DFT results

Task: estimate the PBEsol result for a neutral Ti-on-Cu antisite in delta-TiCu in P4/mmm (32-atom cell).
Answer: D(E) averaged from about 0.4 eV below to about 0.4 eV above E$_{F}$ 1.165 states/eV per atom

Q: What does PBEsol give for Al5InPAs5 in Pm?
A: The effective mass of electrons is 0.31 m₀.

Q: What does LDA give for the (001) surface of rock-salt CsBr in Fm-3m (7.2 Å film)?
A: The EA is 0.93 eV.

Task: estimate the PET-MAD-S 1.6 (machine-learned potential) result for P substituting for Se (PSe) in MoReS$_{3}$Se in P3m1 ((0001)-oriented, in-plane biaxial strain of -3%, 1 of 4 sites doped) (remark: doubtful: it includes the strain energy of another functional's geometry).
Answer: substitutional energy -0.48 eV

Task: estimate the PBEsol result for a neutral missing Zn atom (VZn) in rock-salt OZn in Fm$\bar{3}$m (32 atoms per supercell).
Answer: mean radial displacement of the defect's first coordination shell (positive outward) 0.143 Å and maximum host-atom displacement Δr$_{max}$ 0.143 Å

Task: estimate the PBE result for a sheet of Ta3MoSe5S3.
Answer: D(E) averaged from about 0.4 eV below to about 0.4 eV above E$_{F}$ 0.524 states/eV per atom

Task: estimate the r²SCAN result for Zn substituting for Pt (ZnPt) in PtRu$_{3}$ in Pmm2 (dopant: Zn, 12.5%).
Answer: D(E) averaged from about 0.4 eV below to about 0.4 eV above E$_{F}$ 1.019 states/eV per atom

Q: What does PBE give for Sr3CdFe2O6 in C2/m?
A: The lattice parameter a is 9.024 Å, the b is 5.792 Å, the lattice parameter c is 6.763 Å, the calculated density is 5.548 g/cm3, the average distance from each atom to its closest neighbor is 2.135 Å and the β (conventional cell) is 99.11 degrees.

Q: What does SCAN give for the (11$\bar{2}$0) GeSi$_{4}$Sn surface in P3m1 (hydrogen-terminated film, 6.1 Å thick)?
A: The ionisation energy is 4.98 eV.

Task: estimate the LDA result for a neutral missing O atom (VO) in antiperovskite ClNa$_{3}$O (vs. pure elements, 40 atoms/cell).
Answer: formation energy 5.34 eV

Task: estimate the r²SCAN result for a neutral C interstitial in WTi3C4 in R-3m (32-atom cell).
Answer: D(E) averaged from about 0.4 eV below to about 0.4 eV above E$_{F}$ 0.267 states/eV per atom

Task: estimate the r²SCAN result for As$_{2}$BiO$_{10}$Sb in P$\bar{1}$ (remark: doubtful: it includes the strain energy of another functional's geometry).
Answer: formation enthalpy -1.22 eV atom⁻¹

Q: What does PBEsol give for the (10$\bar{1}$0) C14 Mg$_{2}$Sr surface (5.6 Å slab)?
A: The average distance from each atom to its closest neighbor is 3.250 Å, the slab thickness between the outermost nuclei is 3.849 Å and the shortest interatomic distance d$_{min}$ is 3.052 Å.

Q: What does PBEsol give for the (101) surface of CsFe2As2 in I4/mmm (10.8 Å film)?
A: The work function φ is 3.77 eV.
When CsFe2As2 (122-type iron arsenide, I4/mmm) is measured, the work function is 1.3 eV ((001) face, photoemission spectroscopy).

Q: What does LDA give for Ge$_{2}$InSbTe$_{5}$ in P3m1?
A: The D(E) averaged from about 0.4 eV below to about 0.4 eV above E$_{F}$ is 0.328 states/eV per atom.

Q: What does PBEsol give for ZrTiN2 in R-3m?
A: The D(E) averaged from about 0.2 eV below to about 0.2 eV above E$_{F}$ is 0.388 states/eV per atom.

Q: What does PBEsol give for the (010) Ge$_{2}$NiPt surface in P2$_{1}$/m (3.6 Å slab)?
A: The average distance from each atom to its closest neighbor is 2.415 Å, the slab thickness between the outermost nuclei is 2.735 Å and the shortest interatomic distance d$_{min}$ is 2.384 Å.

Q: What does GFN1-xTB (tight binding) give for Br substituting for Se (BrSe) (3-fold site) in Chevrel-phase Mo$_{6}$Se$_{8}$Tl (1 of 16 replaced)?
A: The D(E) averaged from about 0.4 eV below to about 0.4 eV above E$_{F}$ is 0.756 states/eV per atom.

Task: estimate the PBE result for CuAu-ordered Ga2PAs in P-4m2.
Answer: atomic volume 22.2 Å³ per atom

Q: What does rSCAN give for AlAsGaSb in R3m?
A: The calculated band gap E$_{g}$ is 0.00 eV.

Q: What does PBE give for Cs4F2ICl in P4/m (remark: doubtful: it includes the strain energy of another functional's geometry)?
A: The energy relative to the composition-weighted average of Cs$_{2}$FI and Cs$_{2}$FCl in their P4/mbm forms is 6.712 meV/atom.

Task: estimate the PBE result for Ca2Ti2O5S in Amm2.
Answer: maximum zone-centre vibrational frequency of the computational cell 819.3 1/cm

Task: estimate the BLYP result for the (0001) C40 Ge$_{2}$Ta surface (6.7 Å slab).
Answer: work function φ 3.95 eV

Task: estimate the PBEsol result for a neutral Au vacancy in Cs4Au6S5 in P31m (30-atom cell).
Answer: total magnetic moment per cell 1 μ_B and highest spin magnetic moment among all atomic sites 0.158 μ_B